Nb2N (R-3m) (at 8 GPa) was studied in DFT-r2SCAN, where its lowest zone-centre optic mode frequency (negative when imaginary) equals 139.5 cm-1. Within DFT-r2SCAN, monoclinic IrSnTe4 (C2/m, no. 12) (+3% uniaxial strain along [001]) is found to have a d_max from Sn to its first coordination shell of 2.989 Å and a mean ε_trans of -0.953 %. trigonal HfSn2O6 (P-31m, no. 162) was studied in DD-RSH-CAM, where its theoretical band gap Eg equals 6.1 eV. AgAl3As2Te2 (P-4m2) (-0.8% biaxial strain in the (100) plane) was studied in DFT-r2SCAN, where its c equals 12.31 Å, its density equals 4.684 g/cm^3, its mean nearest-neighbor separation equals 2.545 Å, its shortest Ag–neighbor distance in the first coordination shell equals 2.756 Å, its d_max from Ag to its first coordination shell equals 2.762 Å and its out-of-plane strain normal to (100) equals 0.559 %. monoclinic KAg2SbSe3S (Cm, no. 8) was studied in DFT-PBEsol (remark: without LO-TO splitting), where its maximum zone-center phonon frequency (no LO-TO splitting) equals 341 cm-1. tetragonal VTa2NbC4 (P4/mmm, no. 123) was studied in DFT-PBEsol, where its formation enthalpy equals -0.6 eV per atom. rhombohedral Ba2Mg3Ge (R-3m, no. 166) was studied in DFT (LDA), where its formation enthalpy equals -0.3 eV per atom. Within DFT (LDA), Sc2SbTe (P-6m2) is found to have a cell volume per atom of 24 Å³ per atom. orthorhombic arsenic trioxide (Fdd2, no. 43) was studied in DFT-PBEsol (remark: without LO-TO splitting), where its maximum zone-center phonon frequency (no LO-TO splitting) equals 788 cm-1. In the lab, As2O3 (P21/c) shows a highest zone-centre phonon of 814 cm⁻¹ (Raman). Within DFT-PBEsol, cubic NaTl2AlF6 (Fm-3m, no. 225) is found to have a harmonic mean of the directional hole effective masses of 1.048 m_e, a Hill-averaged shear modulus GH of 20.98 GPa, a Young's modulus (Voigt–Reuss–Hill average) of 55.47 GPa, a single-crystal elastic constant C11 of 81.03 GPa and a single-crystal elastic constant C12 of 37.30 GPa. Within mTASK, vacancy-ordered double perovskite rubidium hexachlorostannate is found to have a theoretical band gap Eg of 4.2 eV. As measured, Rb2SnCl6 (Fm-3m) has an optical gap of 4.42 eV (powder, diffuse reflectance). Within DFT (LDA), monoclinic ScHfTi2O4 (P2/m, no. 10) (remark: doubtful: it includes the strain energy of another functional's geometry) is found to have a formation enthalpy of -2.8 eV per atom.